Simulation summary

aluminum monoselenide (AlSe) [C2/m, #12] | HSE06+D3(BJ) | calculated electronic band gap: 1.99 eV
BAl2N3 [Imm2] | r²SCAN+D3(BJ)-ATM | volume: 8.8 Å3/atom
Ru3Al5 [Cmm2, #35] | HSE06 hybrid DFT | density of states within about 0.2 eV of the Fermi energy: 0.188 states/eV per atom
NaCuC2 [P4/mmm, #123] | GGA-PBEsol (remark: doubtful) | mean high-frequency relative permittivity: 4.888 | direction-averaged n(0): 2.211
Lu2TaNbSe8 [P2, #3] | HSE06 hybrid DFT (remark: doubtful: the cell and its end members may not have kept one structure) | mixing enthalpy with respect to P2/c LuTaSe4 and P2/c LuNbSe4: 0.125 meV/atom
AlB2-type titanium diboride, biaxial ε_∥ = -1.2%, (10-10) plane | HSE06 hybrid DFT | volume: 8.2 Å3/atom [measured: unstrained TiB2 (P6/mmm): volume 8.59 Å³/atom (diffraction)]
Na2LiRhCl6 [R3, #146] | HSE06 hybrid DFT | calculated minimum direct band gap: 3.731 eV
LiCu2VSe4 [P-42m, #111] | GGA-PBEsol | volume: 23.1 Å3/atom